DFT results

zinc-blende ZnS in F-43m, +1% biaxial strain in the (110) plane / DFT (PBEsol) / volume 19 Å³ per atom [lab value: unstrained ZnS (F-43m): volume 19.84 Å³/atom (diffraction)]
CsLiPdO<sub>2</sub> in C2/m / mBEEF / volume 19 Å³ per atom